Computed values

A free-standing 2D crystal of InSiTe3 (C2/m, monoclinic) (1 layer) was studied in HISS, where its valence band maximum below the vacuum level equals 5.9 eV. the EuPdGe3(100) surface (I4mm, tetragonal) (4.4 Å film) was studied in SevenNet-0 (machine-learned potential), where its surface energy γ equals 0.5 J m⁻². Si substituting for C (next to 6 Ti) in Ti3TaGa2C2 (P3m1) (1 in 8) was studied in r2SCAN, where its DOS within ~0.4 eV of EF equals 0.365 states/eV per atom. Within r2SCAN, δ′-niobium mononitride (P63/mmc, hexagonal) is found to have a DOS within ~0.4 eV of EF of 0.306 states/eV per atom. The (11-20) surface of La2Ni2GeSi (P-6m2) (4.1 Å film) was studied in r2SCAN, where its vacuum work function equals 3.6 eV. Mn5BeTe6 (Cm, monoclinic) was studied in PBEsol (remark: not the ground state), where its volume equals 29 Å³/atom. As measured, NbCr2 (Fd-3m) has a formation enthalpy of -8.701 kJ/mol (drop solution calorimetry). Within rSCAN, C15 NbCr2 (Fd-3m) (remark: doubtful: it includes the strain energy of another functional's geometry) is found to have an E_form of 0.2 eV per atom. Zn substituting for Cu (next to 8 Cu) in Pd3Cu4 (R-3) (1 in 16) was studied in PBEsol (remark: doubtful), where its DOS within ~0.4 eV of EF equals 0.492 states/eV per atom.